Calculated properties

With r2SCAN, we obtain for NaAsTe2 (R3m) a cell volume per atom of 29.0 Å^3/atom.

With PBEsol, we obtain for the lanthanum yttrium lutetium oxide LaY2LuO6 (P3m1) ((0001) in-plane biaxial strain of -1%) a cell volume per atom of 13.6 Å^3/atom.

Calculations on InB4PSb2As2 (P1) with r2SCAN yield a cell volume per atom of 17.2 Å^3/atom.

Calculations on KBiTe2 (R3m) (at 3 GPa) with r2SCAN yield a cell volume per atom of 34.3 Å^3/atom.

With r2SCAN+D3(BJ), we obtain for K2PBr5 (I4mm) a cell volume per atom of 32.6 Å^3/atom.

With AM05, we obtain for Pt3Pd (I4/mmm) (-1.5% biaxial strain in the (001) plane) a cell volume per atom of 14.6 Å^3/atom.

With r2SCAN+rVV10, we obtain for CoAl5 (I4/mcm) a cell volume per atom of 15.2 Å^3/atom.

Calculations on stannite-type SnZnCu2S4 with HSE06 yield a cell volume per atom of 20.2 Å^3/atom. Experiment gives SnZnCu2S4 (I-4) a volume of 20.02 Å³/atom (293 K, diffraction).

Calculations on Si2Ge3C (Imm2) with PBEsol yield a cell volume per atom of 17.8 Å^3/atom.

Calculations on the zirconium lead oxide Zr3PbO8 (C222) with PBEsol yield a cell volume per atom of 14.7 Å^3/atom.

With HSE06+D3, we obtain for CdPSeTe2 (C2/m) a cell volume per atom of 29.4 Å^3/atom.

With HSE06, we obtain for GeTe2 (P4_12_12) a cell volume per atom of 35.3 Å^3/atom.

Calculations on perovskite SnBaO3 with AM05 yield a cell volume per atom of 14.4 Å^3/atom. Experiment gives SnBaO3 (Pm-3m) a volume of 13.87 Å³/atom (diffraction).

Calculations on Sn2ZrS4Se2 (P3m1) (under 1 GPa pressure) with HSE06+D3(BJ) yield a cell volume per atom of 21.9 Å^3/atom.

Calculations on Rb2K2SeS (Pmn21) with r2SCAN yield a cell volume per atom of 34.3 Å^3/atom.

With TM, we obtain for the rubidium rhodium telluride RbRhTe2 (R-3m) a cell volume per atom of 28.8 Å^3/atom.

With HSE06, we obtain for the copper arsenide Cu3As (P6_322) a cell volume per atom of 15.5 Å^3/atom. In experiments on Cu3As (P-3c1), the volume is 13.48 Å³/atom (diffraction).

With r2SCAN, we obtain for Pd3AuZn4 intermetallic (P4/mmm) a cell volume per atom of 14.4 Å^3/atom.

With PBEsol, we obtain for the nickel germanide Ni2Ge (P6_3/mmc) ((11-20) in-plane biaxial strain of +0.5%) a cell volume per atom of 11.5 Å^3/atom.

Calculations on Nb3Ge5As (C2) with HSE06 yield a cell volume per atom of 16.0 Å^3/atom.

With r2SCAN+D3(BJ), we obtain for the iron sulfide FeS (P4/nmm) a cell volume per atom of 15.7 Å^3/atom. Experiment gives FeS (P4/nmm) a volume of 17.03 Å³/atom (298 K, diffraction).

With LDA, we obtain for TiNiAl2 intermetallic (Cmcm) a cell volume per atom of 13.8 Å^3/atom.

Calculations on ZrTiAg intermetallic (I4mm) (uniaxial strain ε = +1% along [100]) with r2SCAN yield a cell volume per atom of 19.2 Å^3/atom.

With r2SCAN, we obtain for Ga3Al3P2Sb4 (P3m1) (+1.5% uniaxial strain along [11-20]) a cell volume per atom of 26.3 Å^3/atom.